Compound & Symmetry & Case & measured & Method & Volume [Å³/atom] \\
\hline
AlPt$_2$Zr$_2$Sb & I$\bar{4}$2d, No. 122 & - & - & GGA-PBEsol & 20.4 \\
NiCo2Pd & P4mm & - & - & PET-OMat-S (machine-learned potential) & 12.0 \\
CaB$_2$Te$_4$ & Cccm, No. 66 & - & - & r2SCAN+rVV10 & 26.3 \\
Y2PdAg & P4/mmm & +2% biaxial strain in the (110) plane & - & GGA-PBEsol & 22.3 \\
Co$_3$Ta$_8$Si & P422, No. 89 & - & - & HSE06 hybrid DFT & 15.5 \\
Bi$_2$As$_3$P$_3$S$_{12}$ & Pm, No. 6 & - & - & rVV10 & 23.1 \\
Ru$_2$GaV & P4/mmm, No. 123 & - & - & DFT-LDA & 12.9 \\
TiS$_2$ & P6$_3$mc, No. 186 & (0001) biaxial strain, ε = +2.4% & unstrained TiS2 (C2/m): volume = 39.12 Å³/atom (diffraction) & rVV10 & 20.6 \\
BiSbO$_3$ & Pna2$_1$, No. 33 & - & - & GGA-PBEsol & 17.1 \\
Pd$_2$TiCa & P4/mmm, No. 123 & - & - & r2SCAN meta-GGA & 18.6 \\
Al$_3$NP$_2$ & P3m1, No. 156 & at a pressure of 20 GPa & - & GGA-PBEsol & 14.5 \\
ZrTe2S6 & C2/m & - & - & vdW-DF2 & 27.1 \\
Li6YLuAs4 & C2/m & - & - & GGA-PBEsol & 16.7 \\
Pt$_2$TiSe$_6$ & P$\bar{3}$m1, No. 164 & at a pressure of 4 GPa & - & rVV10 & 20.8 \\
Ga$_6$P$_4$AsSb & P3m1, No. 156 & - & - & GGA-PBEsol & 21.8 \\
zircon-type ScPO4 & I41/amd & - & volume = 10.43 Å³/atom (diffraction) & PET-OMAD-S (machine-learned potential) & 10.5 \\